Simulation summary

[WC] tetragonal PbGaPt6 [P4/mmm], +0.5% biaxial strain parallel to (100): density of states within about 0.2 eV of the Fermi level = 0.508 states/eV per atom
[r2SCAN+rVV10] orthorhombic Cd4S2SeTe [Pmm2], under 4.5 GPa: density of states within about 0.2 eV of the Fermi level = 0.134 states/eV per atom
[r2SCAN] ThPb3 [Pm-3m] (remark: doubtful): density of states within about 0.2 eV of the Fermi level = 0.790 states/eV per atom, mean Fermi velocity = 5.767 10⁵ m/s
[rev-vdW-DF2] monoclinic SnHfTe4 [P2/m]: density of states within about 0.2 eV of the Fermi level = 0.456 states/eV per atom
[PBE] orthorhombic Nb2TaCaO6 [Amm2], -1.5% biaxial strain parallel to (100): density of states within about 0.2 eV of the Fermi level = 0.351 states/eV per atom
[r2SCAN] CrWN2 [Pmm2], +4.5% shear strain between [010] and [001] (remark: doubtful): density of states within about 0.2 eV of the Fermi level = 0.625 states/eV per atom, mean Fermi velocity = 3.305 10⁵ m/s, energy relative to the unstrained cell = 13.87 meV/atom, shear stress = 10.74 GPa
[optB88-vdW] cubic PdZr [Pm-3m], in the TiPd lattice: density of states within about 0.2 eV of the Fermi level = 1.071 states/eV per atom, mean Fermi velocity = 5.496 10⁵ m/s
[PW91] tetragonal Fe2Sr2OS2F2 [I4/mmm], FM: density of states within about 0.2 eV of the Fermi level = 0.404 states/eV per atom, spin polarisation near the Fermi level = -41.23 %, largest spin moment on one atom = 3.264 μB; vs observed: Fe2Sr2OS2F2 (I4/mmm): ordered moment = 3.3 μB (for Fe, 12 K, neutron powder diffraction)
[rev-vdW-DF2] hexagonal NbTaTe4 [P-6m2]: density of states within about 0.2 eV of the Fermi level = 0.984 states/eV per atom
[vdW-DF] tetragonal RuZrSr2O6 [I4/m]: density of states within about 0.2 eV of the Fermi level = 0.296 states/eV per atom, spin polarisation near the Fermi level = -98.80 %, largest spin moment on one atom = 1.352 μB
[WC] rock salt NbN, under 12 GPa: density of states within about 0.2 eV of the Fermi level = 0.436 states/eV per atom, mean Fermi velocity = 8.795 10⁵ m/s
[PBEsol] trigonal HgMn3STe3 [P3m1], in the Mg3HgSTe3 lattice (remark: doubtful): density of states within about 0.2 eV of the Fermi level = 0.202 states/eV per atom, spin polarisation near the Fermi level = -31.12 %
[revPBE] NaAg2 [Fd-3m], at 2.5 GPa: density of states within about 0.2 eV of the Fermi level = 0.267 states/eV per atom
[PBE] orthorhombic AuBa2SbS4 [Pmmm], under 1.5 GPa (remark: doubtful: it relaxed to a cell whose proportions differ from the given one's by over 8%): density of states within about 0.2 eV of the Fermi level = 0.115 states/eV per atom
[PBE] Ti2SiGe [Pmmm]: density of states within about 0.2 eV of the Fermi level = 0.586 states/eV per atom, mean Fermi velocity = 3.824 10⁵ m/s
[PBE+D3(BJ)] trigonal WNbS2Se2 [P3m1]: density of states within about 0.2 eV of the Fermi level = 0.461 states/eV per atom
[PBE] rhombohedral ZrHf4CN4 [R3m], +2% (0001) biaxial strain, out-of-plane dimension fixed: density of states within about 0.2 eV of the Fermi level = 0.321 states/eV per atom, mean in-plane stress, positive in tension = 11.14 GPa
[PBE] Sn7C [Cm]: density of states within about 0.2 eV of the Fermi level = 0.289 states/eV per atom
[PBE+SOC] fluorite-type In2Pt: density of states within about 0.2 eV of the Fermi level = 0.405 states/eV per atom, mean Fermi velocity = 10.44 10⁵ m/s
[PBE] monoclinic Ni2Fe5 [C2/m], -2.4% biaxial strain parallel to (001): density of states within about 0.2 eV of the Fermi level = 1.091 states/eV per atom, spin polarisation near the Fermi level = -26.82 %, largest spin moment on one atom = 2.574 μB, mean in-plane stress, positive in tension = -8.939 GPa
[PBE] SnHfSe2Te2, two-dimensional crystal, biaxially strained in plane by +0.5%: density of states within about 0.2 eV of the Fermi level = 0.253 states/eV per atom, energy relative to the unstrained cell = 0.453 meV/atom, mean in-plane stress, positive in tension = 0.305 N/m
[r2SCAN] fluorite-type Sn2Pt: density of states within about 0.2 eV of the Fermi level = 0.302 states/eV per atom, mean Fermi velocity = 9.627 10⁵ m/s
[PBE] B2 GaNi [Pm-3m], -3% biaxial strain parallel to (110): density of states within about 0.2 eV of the Fermi level = 0.412 states/eV per atom, mean Fermi velocity = 7.373 10⁵ m/s
[r2SCAN] cubic Al2Sc [Fd-3m], in the ScCo2 lattice: density of states within about 0.2 eV of the Fermi level = 0.528 states/eV per atom